First-principles data

[DFT-HSE06] hexagonal LiBaP (space group P63/mmc): calculated least direct gap = 1.68 eV, density = 3.82 g/cm³, energy above competing phases = -41 meV/atom
[DFT-HSE06] orthorhombic ordered Mg0.25Cd0.75S (space group Pmn21): calculated least direct gap = 2.78 eV
[DFT-HSE06] monoclinic Ca4GeN4 (space group P21/c): calculated least direct gap = 2.46 eV
[r2SCAN+U] orthorhombic LiCaP (space group Pnma): calculated least direct gap = 1.66 eV
[DFT-HSE06] tetragonal Ag2ZnSiTe4 (space group I-4): calculated least direct gap = 1.52 eV, calculated band gap with spin-orbit coupling = 1.30 eV
[r2SCAN0] orthorhombic magnesium metasilicate (space group Pbcn): calculated least direct gap = 7.93 eV, density = 3.15 g/cm³, energy above competing phases = 6 meV/atom [measured: density = 3.1 g/cm³ (protoenstatite, 293 K); MgSiO3 (enstatite, Pbca): band gap = 8.8 eV (300 K, normal-incidence specular reflectance)]
[PBE0] X2-scandium monosilicate: calculated least direct gap = 7.23 eV, density = 3.50 g/cm³, energy above competing phases = 15 meV/atom [measured: density = 3.49 g/cm³]
[DFT-HSE06] monoclinic antimony(III) selenide (space group P21/c): calculated least direct gap = 1.62 eV [measured: Sb2Se3 (Pnma): smallest direct gap = 1.22 eV]
[DFT-HSE06] hexagonal K2HfO3 (space group P63/mcm): calculated least direct gap = 5.77 eV
[DFT-HSE06] cubic Cs2AgYBr6 (space group Fm-3m): calculated least direct gap = 4.90 eV, calculated band gap with spin-orbit coupling = 4.47 eV, density = 4.28 g/cm³, energy above competing phases = 5 meV/atom
[DFT-HSE06] monoclinic Cu2ZnSiSe2S2 (space group C2): calculated least direct gap = 2.42 eV
[r2SCAN+D4] LaBiO2I2 (space group P4mm): calculated least direct gap = 2.33 eV
[DFT-HSE06] triclinic K3BiO4 (space group P-1): calculated least direct gap = 2.92 eV
[DFT-HSE06] monoclinic KAg3Te2 (space group C2/m): calculated least direct gap = 0.99 eV
[DFT-HSE06] α-gallia: calculated least direct gap = 4.95 eV [measured: smallest direct gap = 5.32 eV (corundum)]
[DFT-HSE06] tetragonal strontium oxyorthosilicate (space group P4/ncc): calculated least direct gap = 5.59 eV
[DFT-HSE06] tetragonal MgIn2GeN4 (space group I-42m): calculated least direct gap = 1.98 eV
[DFT-r2SCAN] monoclinic Sr2SiS4 (space group P21): calculated least direct gap = 3.70 eV [measured: Sr2SiS4 (monoclinic P21/m): band gap = 4.35 eV (powder, diffuse reflectance)]
[r2SCAN+rVV10] CdAsP (space group I212121): calculated least direct gap = 1.41 eV
[B3LYP] MgBeGe2As4 (space group I-4): calculated least direct gap = 1.60 eV, calculated band gap with spin-orbit coupling = 1.39 eV, density = 4.31 g/cm³, energy above competing phases = 38 meV/atom
[r2SCAN+rVV10] triclinic Ag2InBSe4 (space group P1): calculated least direct gap = 1.25 eV
[r2SCANh] tetragonal FeIrO4 (space group I41md): calculated least direct gap = 1.01 eV, density = 8.27 g/cm³, energy above competing phases = 24 meV/atom
[DFT-HSE06] Ba3SrO4 (space group Pm-3m): calculated least direct gap = 3.45 eV, calculated band gap with spin-orbit coupling = 3.34 eV, density = 5.78 g/cm³, energy above competing phases = 34 meV/atom
[DFT-HSE06] tetragonal ordered CdSn0.5Si0.5P2 (space group I-4): calculated least direct gap = 1.98 eV, calculated band gap with spin-orbit coupling = 1.97 eV, density = 4.41 g/cm³, energy above competing phases = 4 meV/atom